Calculated properties

vdW-DF2 predicts that rhombohedral Ag$_3$Na$_3$Sb$_2$ (space group R$\bar{3}$m) (under uniaxial strain of +1% in the [0001] direction) has an energy difference ΔE with respect to the unstrained lattice of 0.203 meV per atom and a uniaxial stress (tension positive) of 0.271 GPa. hybrid DFT (HSE06) predicts that AuGaO2 (space group R-3m) (at 20 GPa) has a calculated E$_{gap}$ of 1.2 eV. DFT (PBEsol) gives triclinic GaCsBr$_3$ (space group P$\bar{1}$) a θ$_D$ from elastic constants of 85.63 K. PET-OMat-S (machine-learned potential) gives GeC (space group P42/mnm) a volume per atom of 13 A^3/atom. MS-PBEl predicts that orthorhombic MnBaN$_3$ (space group Cmcm) (remark: doubtful: the average over energy may be far from the value at the Fermi level itself, and can even change the other way) has a D(E) averaged from about 0.2 eV below to about 0.2 eV above E$_F$ of 0.418 states/eV per atom. PET-MAD-S 1.6 (machine-learned potential) predicts that monoclinic ZnNb (space group P2$_1$/m) has a ΔH$_f$ of -0.1 eV per atom. MS-PBEl predicts that AlPS4 (space group I-4) (remark: doubtful: it includes the strain energy of another functional's geometry) has a ΔH$_f$ of -0.6 eV per atom. DFT (r2SCAN) gives NaLi2N9 (space group C2/m) a volume per atom of 12 A^3/atom. DFT (r2SCAN) predicts that monoclinic ZnIn$_2$GeN$_4$ (space group Pm) (remark: without LO-TO splitting) has a top zone-centre optical mode of 704 cm-1. DFT (LDA) gives cubic Ga$_4$Mn (space group Im$\bar{3}$m) (under an applied pressure of 4 GPa) a volume per atom of 16 A^3/atom. DFT (r2SCAN) predicts that trigonal Ag$_2$Pd$_3$Mg (space group P$\bar{3}$m1) has an a of 4.476 angstrom, a c-axis lattice parameter of 5.499 angstrom, a mass per unit volume of 9.735 g/cc and a mean nearest-neighbour (NN) spacing of 2.727 angstrom. r2SCAN+SOC gives orthorhombic ordered Hf$_{0.5}$Zr$_{0.5}$TaN (space group Imma) a D(E) averaged from about 0.4 eV below to about 0.4 eV above E$_F$ of 0.424 states/eV per atom and an energy relative to the composition-weighted average of ZrTaN and HfTaN in their P4/nmm forms of 1.318 meV per atom. DFT (LDA) predicts that rhombohedral LaH$_2$I (space group R$\bar{3}$m) has a harmonic average of the effective mass of holes over crystal directions of 1.055 m0. r2SCAN+D3(BJ) gives monoclinic SrN$_3$I (space group P2$_1$/m) a volume per atom of 20 A^3/atom. DFT (PBEsol) predicts that orthorhombic ordered Cs$_{0.25}$K$_{0.25}$Li$_{0.5}$Cl (space group Cmmm) (remark: doubtful: the cell and its end members may not have kept one structure) has an energy relative to the composition-weighted average of CsK$_3$Cl$_4$ and CsLi$_3$Cl$_4$ in their Cmmm forms of 114.6 meV per atom. CHGNet 0.3.0 (machine-learned potential) predicts that monoclinic SnLiBr$_3$ (space group P2$_1$/m) (strained +1.12% in shear between [100] and [010]) has an energy difference ΔE with respect to the unstrained lattice of 0.021 meV per atom and a stress in shear of 0.012 GPa. PET-OMAD-S (machine-learned potential) gives Ag5AuIn2 (space group I4/mmm) a bulk modulus K of 97 GPa. hybrid DFT (HSE06) gives monoclinic ordered AgIn$_{0.5}$Ga$_{0.5}$SeTe (space group C2) (+3% (001) biaxial strain) a calculated minimum vertical band gap of 0.948 eV, an energy difference ΔE with respect to the unstrained lattice of 12.05 meV per atom and an avg. in-plane stress (+ = tension) of 2.131 GPa. hybrid DFT (HSE06) gives trigonal ordered In$_{0.5}$Ga$_{0.5}$Sb (space group P3m1) a calculated minimum vertical band gap of 0.154 eV. In the lab, In0.5Ga0.5Sb (alloy, F-43m) shows a band gap of 0.43 eV. WC gives HfTaNb2C2 (space group P3m1) a calculated E$_{gap}$ of 0.0 eV. HSEsol gives Ti2N (space group Pmmn) a volume per atom of 12 A^3/atom. As measured, Ti2N (I41/amd) has a volume of 12.58 Å³/atom (diffraction). DFT (r2SCAN) gives CsMgBeCl5 (space group P1) an orientationally averaged electronic relative permittivity ε$_r$,∞ of 2.456 and a directionally averaged long-wavelength refractive index of 1.567. DFT (r2SCAN) gives zinc-blende beryllium telluride (+1.5% biaxial (111) strain at constant perpendicular cell length) a mean nearest-neighbour (NN) spacing of 2.462 angstrom, a minimum first-shell distance around Te of 2.462 angstrom and a longest Te–X distance (X = first-shell neighbor) of 2.482 angstrom. DFT (PBEsol) predicts that rhombohedral PbPdF$_6$ (space group R$\bar{3}$) (+2% (0001) biaxial strain) has a lowest zone-center optical phonon frequency (negative if imaginary) of 81.15 cm-1, an orientationally averaged electronic relative permittivity ε$_r$,∞ of 3.971 and a directionally averaged long-wavelength refractive index of 1.993.